* tetragonal Cd2Hg3S8Zn3 (#81): HSE06 theoretical largest energy gap near the Fermi level 1.736 eV, theoretical energy separation between the highest filled and lowest empty states 1.736 eV
* cubic BN, Sb_B, substituted fraction x = 1/27: HSE06 theoretical largest energy gap near the Fermi level 4.607 eV [observed: undoped BN (cubic, F-43m): band gap 6.4 eV]
* rhombohedral Cd5S5SeZn (#146), Te_S (site 3 of 3), substituted fraction x = 1/10: DD-r2SCANH theoretical largest energy gap near the Fermi level 2.121 eV, theoretical energy separation between the highest filled and lowest empty states 2.121 eV
* GeO, Al_Ge in a sheet, 6.25% Al doping: HISS theoretical largest energy gap near the Fermi level 2.131 eV, theoretical energy separation between the highest filled and lowest empty states 2.131 eV, net spin magnetisation per cell 1 μB, largest on-site spin moment 0.100 μB
* tetragonal HgMg2Se4Zn (#121), Cu_Mg, substituted fraction x = 1/8: HSE06 theoretical largest energy gap near the Fermi level 1.525 eV, theoretical energy separation between the highest filled and lowest empty states 0.000 eV, net spin magnetisation per cell 1 μB, largest on-site spin moment 0.269 μB
* tetragonal O3SrTi: PBEsol+U theoretical largest energy gap near the Fermi level 2.397 eV, theoretical energy separation between the highest filled and lowest empty states 2.397 eV [observed: band gap 3.26 eV (perovskite, single crystal, 3 K, optical absorption)]
* orthorhombic ordered CsCl0.25I0.75 (#65), neutral I_i, supercell of 32 atoms: GAM (remark: doubtful: the cell, or its vacuum, may be too small for this result) theoretical largest energy gap near the Fermi level 2.591 eV, theoretical energy separation between the highest filled and lowest empty states 0.000 eV
* spinel Ge2N4Sn, neutral Vac_Ge, supercell of 28 atoms: TASK theoretical largest energy gap near the Fermi level 0.406 eV, theoretical energy separation between the highest filled and lowest empty states 0.000 eV
* tetragonal Ba2CuO6W (#139): r2SCAN+D3(BJ)-ATM theoretical largest energy gap near the Fermi level 0.902 eV, theoretical energy separation between the highest filled and lowest empty states 0.623 eV
* cubic InLiO8Rh4 (#216), neutral H_i, supercell of 28 atoms: HSE06 (remark: doubtful: a missing or small moment may come from starting with too little spin, or none) theoretical largest energy gap near the Fermi level 1.944 eV, theoretical energy separation between the highest filled and lowest empty states 0.000 eV
* trigonal Al4Ga4Se5Te3 (#156), neutral Vac_Te (site 2 of 3), supercell of 48 atoms: r2SCAN+D3(BJ)-ATM theoretical largest energy gap near the Fermi level 0.253 eV, theoretical energy separation between the highest filled and lowest empty states 0.253 eV
* Li3ScB2O6 (P21/c, no. 14), Zn replacing B, site fraction 1/8: PBEsol theoretical largest energy gap near the Fermi level 4.403 eV, theoretical energy separation between the highest filled and lowest empty states 0.257 eV
* Ag2HgBr4 (I-42m), Se substituting for Br, 1 in 20: r2SCAN+D4 theoretical largest energy gap near the Fermi level 1.158 eV, theoretical energy separation between the highest filled and lowest empty states 0.374 eV
* orthorhombic GeHfO8Si2 (#35), N_O (next to 1 Ge, 1 Hf and 1 Si), substituted fraction x = 1/16: PBEsol (remark: doubtful) theoretical largest energy gap near the Fermi level 2.093 eV
* orthorhombic As3Ga5InP3 (#25): HSE06 theoretical largest energy gap near the Fermi level 1.741 eV, theoretical energy separation between the highest filled and lowest empty states 1.741 eV
* rhombohedral HgMgTe4Zn2 (#160): HSE06 theoretical largest energy gap near the Fermi level 1.337 eV, theoretical energy separation between the highest filled and lowest empty states 1.337 eV
* cubic C2N4Si (#224): HSE06 theoretical largest energy gap near the Fermi level 5.386 eV, theoretical energy separation between the highest filled and lowest empty states 5.386 eV
* TaVIr2Ge2 (Pm): SG4 theoretical largest energy gap near the Fermi level 0.366 eV, theoretical energy separation between the highest filled and lowest empty states 0.366 eV
* trigonal ordered GaSe0.625S0.375 (#156), Si_Ga (site 3 of 8), 12.5% Si doping: PBEsol+D3(BJ) (remark: doubtful) theoretical largest energy gap near the Fermi level 0.367 eV
* ordered As2S1.5Te1.5, P_Te (6-fold site) in a sheet, substituted fraction x = 1/6: PBEsol theoretical largest energy gap near the Fermi level 0.735 eV, theoretical energy separation between the highest filled and lowest empty states 0.000 eV
* tetragonal zircon BiO4V (#141), Ga_V, substituted fraction x = 1/6: LDA theoretical largest energy gap near the Fermi level 2.213 eV, theoretical energy separation between the highest filled and lowest empty states 0.000 eV
* monoclinic Be5S8Te2Zn5 (#8), neutral Zn_Be (site 3 of 5), supercell of 40 atoms: DD-r2SCANH theoretical largest energy gap near the Fermi level 2.352 eV, theoretical energy separation between the highest filled and lowest empty states 2.352 eV
* In3AlP2Sb2 (Amm2): HSE06 theoretical largest energy gap near the Fermi level 0.659 eV, theoretical energy separation between the highest filled and lowest empty states 0.659 eV
* rhombohedral AgLaSeTe (#166): GW (G₀W₀@r2SCAN) theoretical largest energy gap near the Fermi level 2.148 eV, theoretical energy separation between the highest filled and lowest empty states 2.148 eV
* tetragonal Cd7Se5Te2 (#119), neutral Vac_Te, supercell of 28 atoms: PBEsol theoretical largest energy gap near the Fermi level 0.654 eV, theoretical energy separation between the highest filled and lowest empty states 0.654 eV
* Cs2Bi2O5 (P1): DD-r2SCANH theoretical largest energy gap near the Fermi level 3.445 eV, theoretical energy separation between the highest filled and lowest empty states 3.445 eV
* tetragonal ordered Ge0.75Si0.25 (#122), neutral Vac_Si, supercell of 64 atoms: HSE06 theoretical largest energy gap near the Fermi level 0.440 eV
* fergusonite GdNbO4, Te_Nb, substituted fraction x = 1/4: HSE06 theoretical largest energy gap near the Fermi level 2.044 eV, theoretical energy separation between the highest filled and lowest empty states 1.323 eV, net spin magnetisation per cell 27 μB, largest on-site spin moment 6.843 μB [observed: GdNbO4 (C2/c): optical gap 4.93 eV (from a fit that allows for excitons, at an unstated temperature, by diffuse reflectance, on a powder)]
* HP-Bi2O3 (#159), Pd_Bi (5-fold site), 6.25% Pd doping: r2SCAN+D3(BJ)-ATM theoretical largest energy gap near the Fermi level 0.925 eV, theoretical energy separation between the highest filled and lowest empty states 0.925 eV [observed: undoped Bi2O3 (α): band gap 2.85 eV (indirect)]
* rhombohedral CdS2Se2Zn3 (#160), neutral Vac_Cd, supercell of 32 atoms: r2SCAN+D4 (remark: doubtful: the moment doesn't fit the electron count, so bands are partly filled on this k-mesh) theoretical largest energy gap near the Fermi level 1.940 eV, theoretical energy separation between the highest filled and lowest empty states 0.000 eV
* orthorhombic O3VY: HSE06 theoretical largest energy gap near the Fermi level 2.372 eV, theoretical energy separation between the highest filled and lowest empty states 2.372 eV, largest on-site spin moment 1.634 μB [observed: band gap 1.5 eV (orthorhombic perovskite, G-type spin and C-type orbital order, single crystal, 10 K, reflectivity with Kramers-Kronig analysis), ordered moment 1.72 μB (low-temperature perovskite phase (below 75 K), single crystal, for V, neutron diffraction magnetic refinement)]
* LiScPb2O6 (R3), neutral O interstitial, 40-atom cell: optB88-vdW theoretical largest energy gap near the Fermi level 0.661 eV, theoretical energy separation between the highest filled and lowest empty states 0.661 eV